Ni1 Pt3 Sb4 Sc4 in P-43m was studied in DFT-LDA, where its calculated electronic band gap equals 0.31 eV.

Experimentally, PbSbO2I (alloy, I4/mmm) has a band gap of 2.48 eV (UV/Vis diffuse reflectance). Within evGW0@r2SCAN, PbSbO2I in Cmcm is found to have a calculated electronic band gap of 2.71 eV.

Cd1 N2 Si1 in I-42d ((001) plane strained biaxially by -0.75%) was studied in HSE06 hybrid DFT, where its calculated electronic band gap equals 3.05 eV.

Experiment gives unstrained PtS (P42/mmc) an optical gap of 1.4 eV (at an unstated temperature, by diffuse reflectance). platinum(II) sulfide in P42/m ((001) plane strained biaxially by -0.75%) was studied in rev-vdW-DF2, where its calculated electronic band gap equals 0.20 eV.

When Ti2AlC (P63/mmc) is measured, the band gap is 0 eV (MAX phase, a metal, no gap). Within HSE06 hybrid DFT, Ti2AlC MAX phase is found to have a calculated electronic band gap of 0.00 eV.

LaAu4ZnIn in I-4m2 was studied in HISS, where its calculated electronic band gap equals 0.00 eV.

Within B1WC, As1 Au1 Sn1 in C2 is found to have a calculated electronic band gap of 0.51 eV.

Hf2 Pt1 S6 in P-3m1 (under uniaxial strain of +2% in the [11-20] direction) was studied in HSE06+D3, where its calculated electronic band gap equals 1.50 eV.

In experiments on Ru2Si3 (orthorhombic, Pbcn), the band gap is 1.08 eV (resistivity vs temperature). ruthenium sesquisilicide in P-3m1 was studied in HSEsol, where its calculated electronic band gap equals 0.00 eV.

Within r2SCAN+SOC, Cu1 Rh1 Te4 in P2/m (at a pressure of 4 GPa) is found to have a calculated electronic band gap of 0.00 eV.

Ag2 Br6 Cd1 Sn1 in R3 was studied in evGW0@r2SCAN, where its calculated electronic band gap equals 3.48 eV.

ordered CaTe0.2Se0.8 in Immm was studied in TPSSh, where its calculated electronic band gap equals 2.42 eV.